First-principles data

formula	symmetry	system	functional	remark	highest zone-center phonon frequency [cm-1]	experiment
NaPF6	Fm-3m	-	GGA-PBEsol	doubtful; without LO-TO splitting	802	-
MgI2	R-3m	-	DFT-LDA	without LO-TO splitting	270	-
WSiC2	P3m1	biaxially strained by +0.75% in the (0001) plane	GGA-PBEsol	without LO-TO splitting	762	-
CdZnO2	P3m1	-	PET-OMAD-S (machine-learned potential)	without LO-TO splitting	532	-
CdHgSSe	R3m	-1.5% uniaxial strain along [0001], other dimensions held	GGA-PBEsol	without LO-TO splitting	265	-
tiemannite (HgSe)	-	(111) plane strained biaxially by +2.4%, remaining dimensions unchanged	r²SCAN	without LO-TO splitting	104	unstrained HgSe (F-43m): highest zone-centre phonon 133 cm⁻¹ (90 K, Raman scattering)
Pb2ZrTiO6	P4mm	-2% biaxial strain in the (100) plane	GGA-PBEsol	without LO-TO splitting	785	-
trigonal Te	P3121	-	GGA-PBEsol	without LO-TO splitting	126	highest zone-centre phonon 142 cm⁻¹ (Raman)
NbWTe4	-	free-standing 2D crystal, strained +1.5% along both in-plane axes	PET-OMAD-S (machine-learned potential)	without LO-TO splitting	258	-
Be3ZnTe4	R3m	-	GGA-PBEsol	without LO-TO splitting	499	-
smithsonite (ZnCO3)	R-3c	-	r2SCAN+D3(BJ)-ATM	without LO-TO splitting	1420	highest zone-centre phonon 1408 cm⁻¹ (powder, Raman)
HfTiV2O8	Cm	-	MACE-MPA-0 (machine-learned potential)	without LO-TO splitting	833	-
Cu3TaAs2I2	Cmm2	pressure: 1.5 GPa	PET-MAD-S 1.6 (machine-learned potential)	without LO-TO splitting	284	-
TaNbC2	P-6m2	(0001) plane strained biaxially by +1.6%, remaining dimensions unchanged	SevenNet-l3i5 (machine-learned potential)	without LO-TO splitting	596	-
SrN2	I4/mmm	-	GGA-PBE	without LO-TO splitting	1474	-
Fe3Si	Pm-3m	-	GGA-PBEsol	without LO-TO splitting	353	-
wurtzite CdTe	P63mc	-	GGA-PBEsol	without LO-TO splitting	144	CdTe (F-43m): highest zone-centre phonon 141 cm⁻¹ (Raman scattering)
Pt8GeSi7	Pm	-	PET-OMat-S (machine-learned potential)	without LO-TO splitting	403	-
WC-type NbN	-	(0001) plane strained biaxially by +1%, remaining dimensions unchanged	r²SCAN	without LO-TO splitting	516	-
Ti2WMoAl12	I4/mmm	-	EAM (force field)	doubtful: it relaxed to a cell whose proportions differ from the given one's by over 8%; without LO-TO splitting	284	-
Pb3S2Se	P-3m1	-	PET-OMAD-S (machine-learned potential)	without LO-TO splitting	205	-
CsCu2Br3	Cmcm	-3.6% biaxial strain in the (001) plane	GGA-PBE	without LO-TO splitting	198	-
beta-Ge3N4	-	(0001) plane strained biaxially by +3%, remaining dimensions unchanged	GGA-PBE	without LO-TO splitting	799	unstrained Ge3N4 (Fd-3m): highest zone-centre phonon 854 cm⁻¹ (polycrystal, Raman)
HfZrN2	P4/mmm	biaxially strained by -3% in the (001) plane	BLYP	without LO-TO splitting	551	-